Calculated properties

Compound; Symmetry; Theory; V/N [Å3/atom]; experiment
tetragonal Th₂Rh₂Hg; #127; rev-vdW-DF2; 22; -
tetragonal CdGaBO₄; #82; r²SCAN; 12; -
Co3Ni8; C2/m; r²SCAN; 11; -
monoclinic SrAl₂O₄; #11; r²SCAN; 11; SrAl2O4 (P21): volume = 13.71 Å³/atom (diffraction)
hexagonal TmCo₂Ga₃; #191; r²SCAN; 15; -
tetragonal Ag₂BeSnSe₄; #121; r²SCAN; 24; -
hexagonal CaYCuAs₂; #186; r²SCAN; 22; -
tetragonal Mg₃₀MnNbO₃₂; #123; r2SCAN+U; 9; -
cubic ScW₂; #227; r²SCAN; 18; -
pretulite (ScPO₄); -; r2SCAN+rVV10; 10; volume = 10.50 Å³/atom (diffraction)
tetragonal MgZr₃Zn₄; #139; r²SCAN; 18; -
SiN2; Pa-3; r²SCAN; 7; -